formula & symmetry & system & measured & method & remark & result \\
\hline
tetragonal YNbO4 (yttrium niobate) & P-4m2, tetragonal & at 12 GPa & - & DFT-PBEsol & - & change in volume -5.680 % \\
brownmillerite barium indate & - & -1.5% [100] uniaxial strain & - & DFT-PBEsol & - & longest distance from O to its first shell of neighbours 2.162 Å; mean transverse strain 0.604 % \\
rhombohedral ordered PtP1.75Sb0.25 & R3, rhombohedral & - & - & MACE-MPA-0 (machine-learned potential) & - & elastic constant C44 101.2 GPa; Poisson's ratio (Hill average) 0.275; longitudinal speed of sound in a polycrystal 5.646 km/s; transverse speed of sound in a polycrystal 3.145 km/s; elastic Debye temperature 406.9 K \\
cubic CHgRu3 & Pm-3m, cubic & -1% [110] uniaxial strain & - & DFT-PBE & doubtful & net magnetic moment 0.1 μB/atom \\
orthorhombic Br2CsIPb & Amm2, orthorhombic & - & - & DFT-PBE & - & mean electron effective mass 0.31 m_e \\
CdZn3Se3Te & Pmm2 & - & - & DFT-PBE & - & hole mass (harmonic mean over directions) 0.177 m_e \\
orthorhombic Ba2O6ScTa & Pmm2, orthorhombic & - & - & MACE-MPA-0 (machine-learned potential) & - & lowest optical phonon at the zone centre (negative if imaginary) -91.79 cm⁻¹ \\
tetragonal TaSi2 (tantalum disilicide) & I4/mmm, tetragonal & with the lattice vectors of WSi2 & - & DFT-PBE & - & mean distance to the nearest neighbour 2.609 Å; mean distance from the Ta site to its 10 nearest neighbours 2.634 Å \\
trigonal AlIn7P3Sb5 & P3m1, trigonal & - & - & DFT-PBEsol & - & lattice constant a 4.381 Å; lattice constant c 28.92 Å; density 5.294 g/cm³; mean distance to the nearest neighbour 2.639 Å; shortest distance from Sb to its first shell of neighbours 2.747 Å; longest distance from Sb to its first shell of neighbours 2.825 Å \\
hexagonal ordered Mg0.2Cd0.8O & P6_3mc, hexagonal & - & - & SevenNet-l3i5 (machine-learned potential) & - & lowest optical phonon at the zone centre (negative if imaginary) 20.21 cm⁻¹ \\
Li5Fe7O12 & C2 & - & - & PBE+U & - & largest spin moment on one atom 4.250 μB \\
orthorhombic Ga4Na9 & Cmcm, orthorhombic & under biaxial strain of +2% in the (001) plane & - & r2SCAN+D4 & doubtful & density of states within about 0.4 eV of the Fermi level 0.363 states/eV per atom \\
monoclinic BrClH4MgO2 & Cm, monoclinic & - & - & PBE+U & doubtful & hole mass (harmonic mean over directions) 1.583 m_e \\
rhombohedral O8Si3Zr & R3m, rhombohedral & - & - & DFT-PBE & - & density 2.077 g/cm³; mean distance to the nearest neighbour 1.648 Å; lattice constant a 5.468 Å; lattice constant c 28.10 Å; mean distance from the Zr site to its 4 nearest neighbours 1.929 Å \\
Pt2Pd2GeSi3 & Pm & - & - & PET-OMAD-S (machine-learned potential) & without LO-TO splitting & highest zone-center phonon frequency 382 cm-1 \\
tetragonal AgIn2Sr & P4/mmm, tetragonal & +3% [100] uniaxial strain & - & DFT-PBEsol & - & density of states within about 0.2 eV of the Fermi level 0.385 states/eV per atom; mean Fermi velocity 6.414 10⁵ m/s; uniaxial stress, positive in tension 1.407 GPa \\
monoclinic MoSe2Te2W & Cm, monoclinic & - & - & rev-vdW-DF2 & - & volume 23 Å³/atom \\
rhombohedral CGeSi2 & R3m, rhombohedral & - & - & optB86b-vdW & - & formation energy 0.4 eV/atom \\
monoclinic ordered In0.75Ga0.25N & Cm, monoclinic & under biaxial strain of +2.4% in the (001) plane & - & GFN1-xTB (tight binding) & - & energy relative to the unstrained cell 6.945 meV/atom; mean in-plane stress, positive in tension 2.809 GPa \\
monoclinic Al2AsGa2N3 & Pm, monoclinic & +1% [100] uniaxial strain & - & DFT-PBEsol & - & longest distance from Al to its first shell of neighbours 2.006 Å; mean transverse strain -0.217 % \\
L10 FeNi & P4/mmm, tetragonal & at 1.5 GPa & - & MACE-MPA-0 (machine-learned potential) & without LO-TO splitting & highest zone-center phonon frequency 256 cm-1 \\
Pd & Fm-3m & at 5 GPa & Pd (Fm-3m) at ambient pressure: volume 14.71 Å³/atom (diffraction) & PET-MAD-S 1.6 (machine-learned potential) & - & volume 14 Å³/atom \\
cubic perovskite lead metastannate & - & +2% [001] uniaxial strain & - & CHGNet 0.3.0 (machine-learned potential) & - & energy relative to the unstrained cell 2.942 meV/atom; uniaxial stress, positive in tension 3.298 GPa \\
tetragonal ordered Si0.5Ge0.25Sn0.25 & P-4m2, tetragonal & - & - & DFT-r2SCAN & - & lattice constant a 4.081 Å; lattice constant c 5.800 Å; density 4.254 g/cm³; mean distance to the nearest neighbour 2.474 Å; shortest distance from Sn to its first shell of neighbours 2.567 Å; longest distance from Sn to its first shell of neighbours 2.567 Å \\